Computed values

Pb3 Se2 Te1 [No. 139] by GGA-PBE → volume 32 Å³ per atom
Hg6 S7 Zn1 [No. 119], pressurized to 0.5 GPa by LDA → change in volume -0.705 %
S1 Se3 V1 W1, free-standing 2D crystal by GGA-PBE (remark: doubtful) → work function 5.2 eV
tetragonal PbTiO3 [P4mm], +2% biaxial strain in the (001) plane by GW (G₀W₀@PBE) → theoretical band gap 3.1 eV
CaLa3As3S [P-6m2] by GGA-PBEsol (remark: without LO-TO splitting) → highest zone-center phonon frequency 280 cm⁻¹
S1 Sn1, free-standing 2D crystal by GGA-PBE → theoretical band gap 1.3 eV
K6 Te4 Zn1 [No. 186], biaxially strained by +2% in the (0001) plane, cell otherwise fixed by PET-MAD-S 1.6 (machine-learned potential) → energy relative to the unstrained cell 4.016 meV/atom, mean in-plane stress, positive in tension 0.796 GPa
Mg1 O3 Zn2 [No. 186], lattice parameters set to CdZn$_2$O$_3$ values by MACE-MPA-0 (machine-learned potential) → elastic constant C44 36.88 GPa, Poisson's ratio (Hill average) 0.235, longitudinal speed of sound in a polycrystal 5.478 km/s, transverse speed of sound in a polycrystal 3.225 km/s, elastic Debye temperature 443.3 K
Cu1 Li6 Zn1 [No. 187] by r2SCAN+D3(BJ) (remark: doubtful: it includes the strain energy of another functional's geometry) → formation energy 0.0 eV per atom
ZrGeO4 [P-421m] by GGA-PBE → hole mass (harmonic mean over directions) 2.024 m_e
Bi2 Te3, free-standing 2D crystal by PBEsol+D3 → formation energy -0.1 eV per atom
Mo1 S3 Se5 W3 [No. 8], (100) biaxial strain, ε = +1.6% by HSE06@PBE → theoretical band gap 1.1 eV
δ-MoN [No. 186], (0001) biaxial strain, ε = +1.5% by r²SCAN → volume 10 Å³ per atom [experiment: unstrained MoN (P63mc): volume = 10.01 Å³/atom (diffraction)]
Cd4 S1 Se2 Te1 [No. 156], (0001) biaxial strain, ε = +3% by GGA-PBEsol → energy relative to the unstrained cell 11.80 meV/atom, mean in-plane stress, positive in tension 2.246 GPa
K2Na6Ni5O10 [Cm] by PBE+U → lattice constant a 8.735 Å, lattice constant b 13.99 Å, lattice constant c 5.843 Å, β of the conventional cell 112.8 °
As2 O3 [No. 164] by revPBE → theoretical band gap 0.8 eV [experiment: As2 O3 (phase not stated): band gap = 4.0 eV]
Au [Fm-3m] by GGA-PBE → volume 18 Å³ per atom [experiment: volume = 16.96 Å³/atom (diffraction)]
N2 Ti1 Zr1 [No. 8] by PET-OMat-S (machine-learned potential) → energy relative to the C2/m order 3.415 meV/atom
Al1 In1 N5 Sc3 [No. 15] by WC (remark: doubtful: it includes the strain energy of another functional's geometry) → formation energy -1.4 eV per atom
rock-salt LaAs [No. 225], (001) biaxial strain, ε = -3% by GGA-PBE → theoretical band gap 0.0 eV
Nb1 Sc1 Si2 [No. 26] by GGA-PBE → formation energy -0.7 eV per atom
Ga1 Li1 S1 Se1 [No. 24] by GGA-PBE → theoretical smallest direct gap 2.411 eV
C1 Si1 Ti2 [No. 166], (0001) biaxial strain, ε = -0.8% by GGA-PBEsol → volume 13 Å³ per atom
Ga1 In1 Sb2 [No. 216] by GGA-PBE (remark: doubtful: it includes the strain energy of another functional's geometry) → formation energy -0.1 eV per atom